Simulation summary

At the PBEsol level, ScMn4Al8 in I4/mmm shows an a-axis length of 8.626 angstrom, a c-axis lattice parameter of 4.865 angstrom, a calculated density of 4.408 g/cm^3 and a mean nearest-neighbour distance of 2.536 angstrom. In experiments on it, a = 8.773, c = 5.063 Å (diffraction).